{"compound": "Al₅N₃P₂", "space_group": "R3̄m", "method": "PBEsol", "remark": "without LO-TO splitting", "top zone-centre optical mode [cm⁻¹]": 678}
{"compound": "Cd₃HgS₂Te₂", "space_group": "P3m1", "method": "PBEsol", "remark": "without LO-TO splitting", "top zone-centre optical mode [cm⁻¹]": 273}
{"compound": "cadmium(II) telluride", "space_group": "R3m", "method": "PBEsol", "remark": "without LO-TO splitting", "top zone-centre optical mode [cm⁻¹]": 156, "lab value": "CdTe (F-43m): highest zone-centre phonon 141 cm⁻¹ (Raman scattering)"}
{"compound": "Hf₂HgI₂Br₂", "space_group": "C2/m", "method": "PET-OMAD-S (machine-learned potential)", "remark": "without LO-TO splitting", "top zone-centre optical mode [cm⁻¹]": 190}